Calculated properties

With a hydrogen-like model (on r2SCAN's band mass), we obtain for interstitial H in imiterite (Ag2HgS2) (space group P21/c) (remark: a hydrogen-like estimate) a defect's donor level, below the conduction-band bottom of 0.01 eV and a defect's deepest level, from the nearer band edge of 0.01 eV.
Calculations on the (112) surface of CoIn3 (space group P42/mnm) (no spin) with RPBE yield a surface energy of 0.60 J/m².
Calculations on NpNi2 (space group Fd-3m) with r²SCAN yield a magnetic moment of 0.00 μB per atom. Experiment gives it a saturation moment per atom of 0.367 μB (Laves phase, polycrystal, 5 K, extrapolated to saturation).
With r2SCAN+rVV10, we obtain for the (102) face of ZnSrPF (space group P4/nmm) a semilocal electron affinity of 2.68 eV and a semilocal ionisation energy of 3.85 eV.
Calculations on ordered K0.5Li0.5F (space group C2/c) with r2SCAN+rVV10 yield a density of 2.52 g/cm³, an energy above competing phases of 34 meV/atom and a cohesive energy of 4.13 eV/atom.
Calculations on Ir2LaBa3O9 (space group P6_3/mmc) with r²SCAN yield a density of 7.75 g/cm³, an energy above competing phases of -2 meV/atom, a cohesive energy of 5.63 eV/atom and a states at Fermi level of 0.31 per eV per atom.
With HSE06, we obtain for TaZn2N3 (space group Cmc2_1) (no spin) a formation energy of -0.57 eV per atom.
With PBEsol, we obtain for Y3Au (space group Pnma) a magnetic moment of 0.00 μB per atom.
With the study of adsorption in HSE06 (starting from r2SCAN+rVV10's structures), we obtain for the (101) surface of CuInSnS4 (space group Imma) an adsorption energy of H by HSE06 of -1.28 eV.
With HSE06, we obtain for GeSb2O5 (space group Cmc2_1) a magnetic moment of 0.00 μB per atom.
With r²SCAN, we obtain for the (001) surface of Zr8C2O (space group C2/m) an adsorption energy of H by r2SCAN of -1.57 eV.
With r2SCAN+rVV10, we obtain for scheelite-type MoBaO4 a calculated band gap of 4.47 eV. In experiments on it, the optical gap is 4.43 eV (at an unstated temperature, by optical absorption, on a single crystal).
With r²SCAN, we obtain for CrGa16Bi7S32 (space group I4) a shear modulus of 21 GPa and a Young's modulus of 50 GPa.
Calculations on Ca3N2 (space group C2/m) with derived from HSE06, and from the study of doping limits (r2SCAN, against HSE06's band edges) yield a span between the two doping limits of 1.54 eV.
With r²SCAN, we obtain for the (110) surface of Ta2MoIr (space group Fm-3m) (remark: on (110), C next to Ta, H to Mo and Ta) an energy of CH4's fragments side by side in r2SCAN of -0.56 eV.
With r²SCAN, we obtain for GaTi3N (space group Cmcm) a bulk modulus of 167 GPa.
With the study of doping limits (r2SCAN+rVV10, against HSE06's band edges), we obtain for InHg2AgS4 (space group Cm) a n-type doping limit below the conduction-band bottom of -0.12 eV, a p-type doping limit above the valence-band top of 0.51 eV and a higher doping limit of 0.51 eV.
With r²SCAN, we obtain for Al2CuAgS4 (space group I-4) (remark: no self-trapped carrier was found) a hole self-trapping energy of 0.00 eV.
Calculations on Sb2S (space group P21/m) with r2SCAN+D4 yield a volume of 32.3 Å³ per atom.
Calculations on the (10-10) surface of Sc6Mg2O (space group P-3m1) with r²SCAN yield an adsorption energy of whole H2 in r2SCAN of -0.17 eV.
Calculations on skutterudite Ge3Ir2S3 with HSE06 yield a calculated band gap of 1.58 eV.
With r²SCAN, we obtain for NiY3Si3 (space group Imm2) a volume of 20.4 Å³ per atom.
With r²SCAN, we obtain for Co2Sc7Te2 (space group Imm2) a formation energy of -0.59 eV per atom.
With r2SCAN+rVV10, we obtain for InNaSe2 (space group I-42d) a volume of 29.4 Å³ per atom. Experiment gives InNaSe2 (R-3m) a volume of 23.79 Å³/atom (diffraction).